Simulation summary

SnSi2Ge3 in Pmn21 | SevenNet-l3i5 (machine-learned potential) | lowest optical phonon at the zone centre (negative if imaginary) 54.56 cm⁻¹
TlSe-type TlInSe2(101) surface, 7.8 Å film | HSE06@PBE | calculated band gap 1.92 eV; vs lab value: bulk TlInSe2 (I4/mcm): band gap = 1.2 eV (indirect)
α-Si3N4, neutral N self-interstitial (N_{i}), 28-atom cell, N-rich | MACE-MPA-0 (machine-learned potential) | defect formation energy 4.25 eV
Y2GaAlN4 in Cm, (010) surface, 5.2 Å film | GGA-PBEsol | ionization energy 3.73 eV
Ca3Si5Ge in R3, rhombohedral | PET-OMat-S (machine-learned potential) | energy of formation -0.38 eV/atom
Ge5Sn in P2/m, neutral Sn vacancy, 24-atom cell | GGA-PBEsol | density of states within about 0.4 eV of the Fermi level 0.211 states/eV per atom
CdMnBr2Cl2, sheet | HSE | net moment 0.83 μB/atom
TaNbP2O10 in P4mm, tetragonal | MACE-MPA-0 (machine-learned potential) | energy of formation -2.68 eV/atom
3C-SiC(110) surface in F-43m, cubic, 6.2 Å film, hydrogen-capped | GGA-PBE | electron affinity 2.71 eV
NiCuAl(100) surface in I4mm, tetragonal, 5.8 Å film | GGA-PBEsol | work function 4.40 eV
NaSbTe2(11-20) surface in R-3m, rhombohedral, 8.7 Å film | PBE0@PBE | calculated band gap 1.99 eV; vs lab value: bulk NaSbTe2 (alloy, Fm-3m): band gap = 0.47 eV
Bi3GaBr3 in Pm-3m, cubic | r²SCAN | density 6.851 g/cm³ | mean distance to the nearest neighbour 3.050 Å | lattice constant a 6.100 Å | mean distance from Bi to its 6 nearest neighbours 3.050 Å
PbSnSSe(11-20) surface in R3m, rhombohedral, 8.5 Å film | GGA-PBE | electron affinity 3.48 eV
MnFe6 in C2/m, (001) surface, 11.3 Å film | r²SCAN (remark: doubtful: it includes the strain energy of another functional's geometry) | surface energy 2.16 J/m2
Mg4HfTiO8 in C2/m, neutral O vacancy (next to 1 Hf and 3 Mg), 28-atom cell | r²SCAN | mean outward shift of the defect site's first shell of neighbours -0.027 Å | largest shift of a host atom 0.128 Å
HgZnSSe in P3m1, trigonal | GGA-PBEsol | volume 23.9 Å³/atom
Ta2Nb2C3 in R3m, rhombohedral | GGA-PBEsol | density of states within about 0.2 eV of the Fermi level 0.368 states/eV per atom
MnWO4(001) surface in P2/c, monoclinic, 10.0 Å film | GGA-PBE | largest spin moment on one atom 4.499 μB
ScYN2 in C2, monoclinic | PET-OMat-S+D3(BJ) (machine-learned potential) | volume 12.8 Å³/atom
BaFeCoAs2 in I-4m2, Mo substituting for Fe, 1 in 5 | GGA-PBE (remark: doubtful: the average over energy may be far from the value at the Fermi level itself, and can even change the other way) | density of states within about 0.4 eV of the Fermi level 0.690 states/eV per atom
Ta2AsP(100) surface in Imm2, orthorhombic, 10.1 Å film | GGA-PBEsol | surface energy 2.71 J/m2
SnGe in P6_3/mmc, hexagonal | DFT-LDA | density of states within about 0.2 eV of the Fermi level 0.513 states/eV per atom | mean Fermi velocity 10.91 10⁵ m/s
Ga3NAs2(11-20) surface in P3m1, trigonal, 3.7 Å film | GGA-PBE (remark: doubtful: it includes the strain energy of another functional's geometry) | surface energy 0.15 J/m2
In4NPAs2 in P1, triclinic, substitutional Ge on the N site (GeN), 1 in 4 | DFT-LDA (remark: doubtful: it includes the strain energy of another functional's geometry) | substitution energy 0.36 eV
beta-AuSe(010) surface in C2/m, monoclinic, 5.6 Å film | GGA-PBE | density of states within about 0.2 eV of the Fermi level 0.445 states/eV per atom
CaSbAsO6 in P312, trigonal | revTPSS | calculated widest gap near the Fermi level 3.299 eV | calculated gap between filled and empty levels 3.299 eV
TiSiO4(100) surface in Cmmm, orthorhombic, 9.4 Å film | GGA-PBE | surface energy 0.69 J/m2
HfZrMo4 in F-43m, cubic | GGA-PBE | density of states within about 0.4 eV of the Fermi level 0.600 states/eV per atom
CoAg in P-6m2, hexagonal | GGA-PBEsol | lattice constant a 2.665 Å | lattice constant c 4.479 Å | density 10.05 g/cm³ | mean distance to the nearest neighbour 2.665 Å | shortest distance between two atoms 2.665 Å
Sm-type Li(11-20) surface, 6.1 Å film | vdW-DF-cx | surface energy 0.60 J/m2
Ni6As2P in P-6, hexagonal | MACE-MPA-0 (machine-learned potential) | volume 12.2 Å³/atom
AlB2N3(100) surface in Imm2, orthorhombic, 8.2 Å film | HSEsol | ionization energy 6.63 eV